RbAgAsCl6 (C2) by DFT-HSE06 => volume 32 Å³ per atom
hexagonal GaN, +4.5% shear deformation between [0001] and [1-100] by Tersoff (force field) => energy relative to the unstrained cell 5.896 meV/atom, shear stress 3.699 GPa
LiTaPtHg (F-43m) by PET-OMat-S (machine-learned potential) => shear modulus (Hill average) 44.51 GPa, Young's modulus (Hill average) 121.8 GPa, elastic constant C11 175.5 GPa, elastic constant C12 142.8 GPa, elastic constant C44 84.67 GPa, Poisson's ratio (Hill average) 0.368
Mg2ZrZn6 (P6/mmm) by DFT-PBEsol => bulk modulus 80 GPa
Br2CsTl (R-3m, rhombohedral) by DFT-PBEsol => bulk modulus 16 GPa
AgAuCa (Imm2, orthorhombic) by DFT-PBEsol => density of states within about 0.2 eV of the Fermi level 0.345 states/eV per atom, shear modulus (Hill average) 18.24 GPa, Young's modulus (Hill average) 50.35 GPa, Poisson's ratio (Hill average) 0.380, longitudinal speed of sound in a polycrystal 3.289 km/s, transverse speed of sound in a polycrystal 1.447 km/s
MoN4NbTi2 (P-6m2, hexagonal) by PET-OMAD-S (machine-learned potential) => lowest optical phonon at the zone centre (negative if imaginary) 124.5 cm⁻¹
Zr2RhGe (P21/m) by DFT-HSE06 => lowest optical phonon at the zone centre (negative if imaginary) 86.47 cm⁻¹
Ba4Se3Sr2Te3 (P-1, triclinic) by DFT-PBEsol => formation energy -1.9 eV per atom
Au2CaGa2Sr (P-3m1, trigonal), uniaxially strained by -1.5% along [1-100] by AM05 => density of states within about 0.2 eV of the Fermi level 0.571 states/eV per atom
In2N4ScY (Pmm2, orthorhombic), uniaxially strained by -1% along [001] by DFT-HSE06 => theoretical smallest direct gap 2.748 eV
MgS4Zn3 (P-43m, cubic), -3% equibiaxial strain in (001) by M06-HF => theoretical smallest direct gap 8.495 eV; vs measured: Zn0.75Mg0.25S (alloy, P63mc): band gap = 3.95 eV (film, 300 K, optical transmission)
BiNaO6Ti2 (Imm2, orthorhombic), at the lattice parameters of NaBiHf2O6 by r2SCAN+D3(BJ)-ATM => lowest optical phonon at the zone centre (negative if imaginary) -34.76 cm⁻¹, mean electronic relative permittivity 5.279, long-wavelength refractive index (mean over directions) 2.298; vs measured: BiNaO6Ti2 (alloy, R3c): refractive index = 2.321 (film, transmission fringes)
Ba3Mg3Sb2AsH3 (R3) by DFT-PBEsol => electron effective mass 0.28 electron masses
MnP-type PW, uniaxially strained by +1% along [100] by DFT-r2SCAN => electron-phonon coupling constant λ 0.484, electrons' mean free path at 300 K 4.701 nm; vs measured: unstrained PW (Pnma): electron–phonon coupling constant = 0.453 (single crystal, by McMillan's formula, McMillan formula)
Ca2O7Zn5 (R3m, rhombohedral) by DFT-r2SCAN => volume 13 Å³ per atom
GeO7SiSnTi (P1, triclinic) by DFT-HSE06 => density 4.682 g/cm³, mean distance to the nearest neighbour 1.745 Å, lattice constant a 4.672 Å, lattice constant b 5.428 Å, lattice constant c 5.486 Å, mean distance from the Ti site to its 6 nearest neighbours 1.995 Å
MgZn2O3 (P3m1) by rSCAN => formation energy -2.0 eV per atom
AgAl2Cu (Pmm2, orthorhombic) by PET-OMAD-S (machine-learned potential) => formation energy -0.1 eV per atom
AuCa4Cu (I422, tetragonal) by vdW-DF3-opt2 => volume 28 Å³ per atom
AgAsCs2 (Cmcm, orthorhombic), +4.5% biaxial strain in (001), no Poisson relaxation by DFT-PBEsol => lowest optical phonon at the zone centre (negative if imaginary) 30.91 cm⁻¹
SrO2 (Cmcm) by HSEsol => theoretical smallest direct gap 4.747 eV
CGaTa2 (R3m, rhombohedral) by DFT-r2SCAN => lattice constant a 3.087 Å, lattice constant c 20.55 Å, density 13.03 g/cm³, mean distance to the nearest neighbour 2.332 Å; vs measured: CGaTa2 (P63/mmc): density = 13.01 g/cm³ (X-ray diffraction)
CdZr4 (I4/mmm, tetragonal) by DFT-PBEsol => elastic constant C33 134.8 GPa, elastic constant C44 56.03 GPa, Drude plasma energy (mean over directions) 3.727 eV, Drude plasma energy (along c) 3.096 eV, resistivity times mean free path, ρλ (mean over directions) 13.82 10⁻¹⁶ Ω m², resistivity times mean free path, ρλ (in the basal plane) 11.63 10⁻¹⁶ Ω m²